DFT results

monoclinic Cd10Cu4Ga5LiS20 (P2) by r²SCAN -> cell volume per atom 22 Å^3/atom
Y6In2N (Fm-3m) by r²SCAN+rVV10 -> cell volume per atom 25 Å^3/atom
hexagonal B16Pb3Zr10 (P-6m2) by r²SCAN -> cell volume per atom 13 Å^3/atom
tetragonal CaGeN2 (I-42d) by r²SCAN -> cell volume per atom 13 Å^3/atom
triclinic Co2Mn4O11 (P-1) by r²SCAN+U -> cell volume per atom 9 Å^3/atom
tetragonal SiVZr (P4/nmm) by GGA-PBEsol -> cell volume per atom 16 Å^3/atom [experiment: volume = 16.41 Å³/atom (diffraction)]
orthorhombic CdO2Rb2 (Pbcn) by r²SCAN+rVV10 -> cell volume per atom 21 Å^3/atom
RhAuGa3 (P3m1) by r²SCAN -> cell volume per atom 17 Å^3/atom
tetragonal ClCu4STe2 (I-42m) by r²SCAN -> cell volume per atom 21 Å^3/atom
trigonal C2SnTa2Zr (P-3m1) by r²SCAN -> cell volume per atom 15 Å^3/atom
orthorhombic Mg7Ni3O10 (Fdd2) by r²SCAN -> cell volume per atom 9 Å^3/atom
Ba20Ca20Mg19Si3P38 (Cm) by LAK -> cell volume per atom 27 Å^3/atom